First-principles data

PBE run on Cu7InO4 (C2/m), +2.4% biaxial strain in the (001) plane finished: hole effective mass (harmonic mean over directions) = 1.348 mₑ
GFN1-xTB (tight binding) run on Bi3SbTe6 (R3m) finished: average volume per atom = 30.2 Å^3/atom
PBE run on SnAgNi2 (Fm-3m), +2.4% biaxial strain in the (111) plane finished: Fermi-level density of states = 0.614 states/eV per atom, average Fermi velocity = 5.853 10⁵ m/s, total energy per atom referenced to zero strain = 12.14 meV/atom, average in-plane stress (tensile positive) = 5.365 GPa
PBEsol run on TaS2, sheet finished: frequency of the lowest Γ-point optical mode (negative values denote imaginary frequencies) = 226.5 1/cm
PET-MAD-S 1.6 (machine-learned potential) run on AgNaO (F-43m), -1% biaxial strain in the (001) plane finished: average volume per atom = 14.4 Å^3/atom [measured: unstrained AgNaO (I-4m2): volume = 17.37 Å³/atom (diffraction)]
rigid-ion Morse (force field) run on AlScO3 (Cm), -0.75% biaxial strain in the (100) plane finished: average volume per atom = 11.1 Å^3/atom [measured: unstrained AlScO3 (Pnma): volume = 9.30 Å³/atom (diffraction)]
SevenNet-l3i5 (machine-learned potential) run on Ru2LaNaO6 (P4/mmm) (remark: without LO-TO splitting) finished: top zone-centre optical mode = 637 1/cm
PBE run on HfSn2GeN4 (Cm) finished: average volume per atom = 15.8 Å^3/atom
r2SCAN run on Ba2TiRuO6 (Amm2) finished: density of states within about 0.2 eV of the Fermi energy = 0.145 states/eV per atom, degree of spin polarisation around EF = -84.36 %
PBEsol run on FeSe (P63/mmc), spins alternating (0001) planes (remark: doubtful) finished: maximum site-projected spin moment = 0.000 μ_B
WC run on Mn2Sb (P4/nmm), spins alternating (100) planes (remark: doubtful: a label or description may not fit the structure that was computed) finished: maximum site-projected spin moment = 2.205 μ_B [measured: Mn2Sb (P4/nmm): ordered moment = 3.87 μB (for Mn, the larger of two Mn sites' moments, by neutron diffraction)]
PET-MAD-S 1.6+D3(BJ) (machine-learned potential) run on WMoS4, sheet, +1.5% biaxial strain in its plane finished: total energy per atom referenced to zero strain = 7.574 meV/atom, average in-plane stress (tensile positive) = 2.698 N/m
PBEsol run on GaYScN3 (C2/c) finished: calculated VBM–CBM gap = 0.92 eV
PBEsol run on GaInSe3 (R32) finished: ρ = 5.989 g/cm³, mean NN distance = 2.613 Å, lattice parameter along the a axis = 6.711 Å, lattice parameter c = 17.98 Å, avg. NN distance at the Se site (4 neighbors) = 2.682 Å
PBEsol run on MnTiO3 (R3c), at 2 GPa (remark: doubtful) finished: hole effective mass (harmonic mean over directions) = 4.261 mₑ
PET-OMat-S (machine-learned potential) run on NiPtTi2Si4 (Pm) finished: average volume per atom = 14.6 Å^3/atom